Simulation summary

W<sub>2</sub>MoGeC<sub>4</sub> in P3m1, under biaxial strain of -1% in the (11-20) plane | HSE03 | density of states N(E) averaged over approximately E<sub>F</sub> ± 0.2 eV: 0.368 states/eV per atom | strain energy E<sub>s</sub>: 2.714 meV atom⁻¹ | average in-plane stress (tensile positive): -3.749 GPa
Sn<sub>3</sub>S<sub>3</sub>Se<sub>2</sub>Te in R3 | HSE06+D3(BJ) (remark: without LO-TO splitting) | highest-frequency Γ mode without LO–TO splitting: 319 cm-1
Gd3ZrO in P-4m2, -3% uniaxial strain along [001] | DFT (PBEsol) | total magnetic moment per atom: 0.00 μ_B/atom
BiSeI in P6<sub>3</sub>mc | optB86b-vdW | average volume per atom: 34.5 Å^3/atom; vs observed: BiSeI (Pnma): volume 32.34 Å³/atom (293 K, diffraction)
Ti<sub>2</sub>Co<sub>3</sub>Al in P4/mmm | MS-PBEl | ΔE<sub>f</sub>: -0.59 eV atom⁻¹
antiperovskite Cr<sub>3</sub>PtN | DFT (r2SCAN) (remark: not the ground state; doubtful) | cell parameter a: 3.807 Å | density: 10.98 g/cm³ | average nearest-neighbor distance: 2.061 Å; vs observed: a = 3.879 Å (experimental column of Table 9.1)
GeTe<sub>2</sub> in Fdd2, under biaxial strain of +3% in the (001) plane | hybrid DFT (HSE06) | calculated E<sub>g</sub>^dir: 1.472 eV
ordered Ga<sub>0.5</sub>Al<sub>0.5</sub>P<sub>0.5</sub>Sb<sub>0.5</sub> in R3m | DFT (PBEsol) | harmonic mean of the directional hole effective masses: 0.147 mₑ | isotropic shear modulus μ (Hill approximation): 37.58 GPa | aggregate Young's modulus Y (VRH): 94.83 GPa | C<sub>11</sub>: 123.9 GPa | C<sub>12</sub>: 40.91 GPa
rock-salt InN in Fm-3m, +1% uniaxial strain along [111], other dimensions held | LDA+SOC | density of states N(E) averaged over approximately E<sub>F</sub> ± 0.2 eV: 0.060 states/eV per atom
YScGeO<sub>5</sub> in C2/c | r²SCAN+D3(BJ)-ATM | average electronic part of the relative permittivity: 3.793 | n<sub>∞</sub> (orientational average): 1.948
K<sub>2</sub>SrI<sub>4</sub> in C2/m | DFT (PBEsol) | bulk elastic modulus: 9 GPa
SrPd<sub>2</sub>P<sub>2</sub> in P4/mmm | PET-OMat-S (machine-learned potential) | isotropic shear modulus μ (Hill approximation): 40.80 GPa | aggregate Young's modulus Y (VRH): 106.5 GPa | C<sub>11</sub>: 147.3 GPa | C<sub>12</sub>: 57.28 GPa | C<sub>13</sub>: 55.91 GPa | C<sub>33</sub>: 193.1 GPa
Ni<sub>5</sub>Sn in Cmmm | optB86b-vdW | total magnetic moment per atom: 0.12 μ_B/atom
YInGa in P3m1 | DFT (PBEsol) | lowest optical-branch frequency at the BZ center (negative for an imaginary mode): 45.63 cm-1
MgIn<sub>2</sub>Se<sub>2</sub>Te<sub>2</sub> in P1 | DD-RSH-CAM | calculated E<sub>g</sub>^dir: 2.163 eV
L12 TiRh<sub>3</sub>, [001] axis strained uniaxially by -1.5% | DFT (r2SCAN) | average volume per atom: 13.9 Å^3/atom; vs observed: unstrained TiRh3 (Pm-3m): volume 13.96 Å³/atom (diffraction)
Y<sub>3</sub>Co<sub>2</sub>Ga in P4/mmm, ε<sub>biax</sub> = -2.25% in the (001) plane, all other strains zero | AM05 | calculated energy gap: 0.00 eV
ordered In<sub>0.4</sub>Al<sub>0.6</sub>Sb in R-3m | MACE-MPA-0 (machine-learned potential) | bulk elastic modulus: 47 GPa
Cu<sub>2</sub>Zn<sub>4</sub>AlSi in P-6m2, at the lattice parameters of Pt<sub>2</sub>Zn<sub>4</sub>AlSi | r²SCAN+SOC | density of states N(E) averaged over approximately E<sub>F</sub> ± 0.2 eV: 0.285 states/eV per atom
ZrAuIn in F-43m | DFT (r2SCAN) | ΔE<sub>f</sub>: -0.62 eV atom⁻¹
NbAu<sub>2</sub> in I4/mmm | DFT (r2SCAN) | density: 15.43 g/cm³ | average nearest-neighbor distance: 2.838 Å | cell parameter a: 3.445 Å | lattice parameter c: 8.826 Å | mean bond length between the Au site and its 10 nearest neighbours: 2.863 Å
W2IrNi in P4/mmm | PET-OMAD-S (machine-learned potential) | average volume per atom: 13.9 Å^3/atom
KLi<sub>2</sub>F<sub>3</sub> in Immm, under biaxial strain of -1.6% in the (010) plane | evGW0@PBEsol | calculated E<sub>g</sub>^dir: 11.85 eV
ScAgCuIn in F-43m, +1% biaxial strain in the (001) plane | DFT (r2SCAN) (remark: without LO-TO splitting) | highest-frequency Γ mode without LO–TO splitting: 215 cm-1
VCr<sub>3</sub>B<sub>2</sub> in Fmm2, [001] axis strained uniaxially by -0.8% | DFT (LDA) | density of states N(E) averaged over approximately E<sub>F</sub> ± 0.2 eV: 0.812 states/eV per atom | strain energy E<sub>s</sub>: 0.841 meV atom⁻¹ | uniaxial stress σ (positive in tension): -3.763 GPa
SrAg<sub>2</sub>Au in R3m | MACE-MPA-0 (machine-learned potential) | ΔE<sub>f</sub>: -0.36 eV atom⁻¹
HfTiNi2Si8 in P2/m | DFT (PBEsol) | bulk elastic modulus: 143 GPa
CaPdCuP2 in I-4m2 | hybrid DFT (HSE06) | density of states N(E) averaged over approximately E<sub>F</sub> ± 0.2 eV: 0.172 states/eV per atom
Hf<sub>2</sub>SnS<sub>4</sub>TeSe in Cm, +3.38% [100]/[010] shear strain | r²SCAN+D3(BJ) | density of states N(E) averaged over approximately E<sub>F</sub> ± 0.2 eV: 0.225 states/eV per atom | strain energy E<sub>s</sub>: 2.258 meV atom⁻¹ | σ<sub>shear</sub>: 0.368 GPa
ZrTaN in P4/nmm | DFT (PBEsol) | ρ<sub>ph</sub>(300 K) in the ab plane: 17.10 μΩ cm | phonon resistivity ρ<sub>ph</sub> parallel to c at T = 300 K: 28.32 μΩ cm | EPC constant λ: 0.455 | electron MFP at 300 K: 6.444 nm
MgSb2F12 in P-1 | r²SCAN+D3(BJ) | ΔE<sub>f</sub>: -2.77 eV atom⁻¹
Ba2TlIO6 in R-3 | DFT (r2SCAN) (remark: doubtful: two programs disagree under PBEsol) | harmonic mean of the directional hole effective masses: 1.119 mₑ